[HSEsol] α-quartz O2Si(0001) surface, 9.2 Å thick: valence band maximum below the vacuum level = 9.66 eV; vs experimental value: O2Si (amorphous): ionisation energy = 9.4 eV
[GGA-PBEsol] γ-AlH3(010) surface, 3.7 Å thick: valence band maximum below the vacuum level = 6.11 eV
[GGA-PBEsol] half-Heusler CoSbZr [F-43m]: a = 6.024 Å, calculated density = 8.264 g/cc, average distance from each atom to its closest neighbor = 2.608 Å, mean nearest-neighbour (NN) distance of antimony for a coordination number of 4 = 2.608 Å; vs experimental value: a = 6.068 Å (half-Heusler)
[PBE+D3(BJ)] Mo4SSe7 [P3m1]: a = 3.259 Å, cell length c = 25.26 Å
[HSE06] ordered Zr0.25Hf0.75O2 [C2/m]: theoretical bandgap energy = 5.33 eV
[GGA-PBE] S2Se3Sn3Te, P on the Se site (P(Se)) (site 2 of 3) in a sheet, site fraction 1/9 (remark: doubtful): WF = 5.84 eV
[r²SCAN] HfN3TiZr [C2], S on the N site (S(N)) (site 3 of 3), site fraction 1/15: a = 5.528 Å, unit-cell parameter b = 9.597 Å, cell length c = 3.185 Å, ⟨dNN⟩ (dopant site, 6-fold coordination) = 2.461 Å, relative change in volume per atom = 3.449 %
[SevenNet-0 (machine-learned potential)] ordered Mg0.2Cd0.8O [C2/m], In on the Cd site (In(Cd)) (site 2 of 2), site fraction 1/12: substitution energy E_sub = -0.64 eV
[GGA-PBEsol] rock salt CTi(001) surface [Fm-3m], 8.6 Å thick: surface energy σ = 1.93 J/m²; vs experimental value: CTi (Fm-3m): mean surface energy = 1.19 J/m² (face)
[GGA-PBE] HfSSe [P-6m2], Cl on the Se site (Cl(Se)), site fraction 1/8 (remark: doubtful): D(E) averaged from about 0.4 eV below to about 0.4 eV above EF = 0.267 states/eV per atom
[r2SCAN+D3(BJ)] ordered Sn0.875Si0.125 [P-43m], Sb on the Si site (Sb(Si)), site fraction 1/4: D(E) averaged from about 0.4 eV below to about 0.4 eV above EF = 0.115 states/eV per atom
[PBE+D3(BJ)] ordered In0.5Ga0.5S [P3m1], two-dimensional crystal, 1 layer thick: formation enthalpy = -0.59 eV atom⁻¹
[WC] Li2N4NbTa(010) surface [C2/m], 7.6 Å thick: E_vac − E_CBM = 3.64 eV
[HSE06] matlockite (ClFPb), (100) face, 10.2 Å thick: theoretical minimum vertical band gap = 4.704 eV; vs experimental value: bulk ClFPb (P4/nmm): band gap = 5.2 eV (single crystal, reflection spectroscopy)
[r²SCAN] MgS4SeZn4(11-20) surface [R3m], 7.7 Å thick: theoretical bandgap energy = 2.98 eV
[GGA-PBEsol] Sr3Ir2O7 [Ccce], neutral Ir vacancy, 48-atom cell (remark: doubtful): D(E) averaged from about 0.4 eV below to about 0.4 eV above EF = 0.599 states/eV per atom